CaNiAuSi2 (I-4m2) | r2SCAN | cell volume per atom: 17.0 Å3/atom
IrGeSe4 (P-1) | r²SCAN+D3(BJ) | D(E) averaged from about 0.4 eV below to about 0.4 eV above E_F: 0.592 states/eV per atom | highest zone-center phonon frequency of the computed cell: 233.6 1/cm
Cu7Si (Fm-3m) | PET-OMAD-S (machine-learned potential) (remark: without LO-TO splitting) | highest optical phonon frequency at Γ: 276 1/cm
TiNb2Al2 (P4/mbm) | PBEsol | cell volume per atom: 16.7 Å3/atom
MnTe (I-4m2) | MGGAC | theoretical E_gap: 2.45 eV; vs experimental value: MnTe (P63/mmc): band gap 1.3 eV (roughly, an indirect gap, at liquid-helium temperature, on a bulk sample)
Cs4AuCuAs2 (C2/m), [100] axis strained uniaxially by -0.75% | r2SCAN | lowest ω_opt(Γ) (< 0 if imaginary): 33.79 1/cm | average ε_∞: 6.314 | isotropically averaged refractive index n(λ → ∞): 2.513
AgGa3As2Te2 (P-4m2) | BLYP | B_0: 39 GPa
Ge2Si3 (R3m) | AM05 | theoretical minimum direct energy gap: 1.019 eV
CaMg2As2 (P-3m1) | GLLB-SC | theoretical E_gap: 2.64 eV
Ca2CuPtN (P4/mmm) | HSE06 | cell volume per atom: 17.9 Å3/atom
Rb2BaCd2O4 (C2/m) | r2SCAN | lattice constant a: 13.12 angstrom | b lattice parameter: 3.905 angstrom | c-axis lattice parameter: 9.546 angstrom | mass density: 5.200 g/cm^3 | nearest-neighbor distance averaged over all atoms: 2.345 angstrom | interaxial angle β in the conventional cell: 128.8 degrees
SrMg2H6 (P4/mmm) | HSE06+BSE | refractive index n at 589 nm with electron-hole interaction: 2.070
Ti2TaGeSi5 (C2) | OFR2 | cell volume per atom: 14.3 Å3/atom
Ca2HgZnTe4 (R3m) | HSE06 | theoretical minimum direct energy gap: 1.301 eV | harmonic average of the effective mass of holes over crystal directions: 0.270 mₑ
AlB4N5 (Imm2), +2% (001) biaxial strain | HSE06 | theoretical E_gap: 4.51 eV
Mo3Cu (P2/m) | PET-OMat-S (machine-learned potential) | cell volume per atom: 15.0 Å3/atom
LaCu2HgSi (I4mm) | r²SCAN+SOC | D(E) averaged from about 0.2 eV below to about 0.2 eV above E_F: 0.449 states/eV per atom
Cs3FI2 (P-3m1) | HSE06 | mass density: 3.982 g/cm^3 | nearest-neighbor distance averaged over all atoms: 3.530 angstrom | lattice constant a: 4.998 angstrom | c-axis lattice parameter: 12.95 angstrom | average of the 6 shortest interatomic distances from the I site: 3.808 angstrom
ordered Ge0.625Si0.375 (R3m), [11-20] axis strained uniaxially by +1.2% | PET-OMAD-S (machine-learned potential) (remark: without LO-TO splitting) | highest optical phonon frequency at Γ: 394 1/cm
KBaBO3 (C2/m) | PBEsol | Debye temperature from elastic wave velocities: 309.2 K
Fr3CsAt4 (Im-3m) | r2SCAN | harmonic average of the effective mass of holes over crystal directions: 0.914 mₑ | highest zone-center phonon frequency of the computed cell: 50.94 1/cm | formation energy referenced to the Pm-3m phases of FrAt and CsAt: 0.805 meV/atom
fcc Cu | r2SCAN | electron-phonon resistivity at 300 K: 1.7 uOhm cm; vs experimental value: resistivity 1.72 μΩ cm (fcc, 293 K)
BaAs2 (P21/m) | r2SCAN | D(E) averaged from about 0.2 eV below to about 0.2 eV above E_F: 0.188 states/eV per atom
Mo3Cr5 (P4/mmm) | PBEsol | B_0: 276 GPa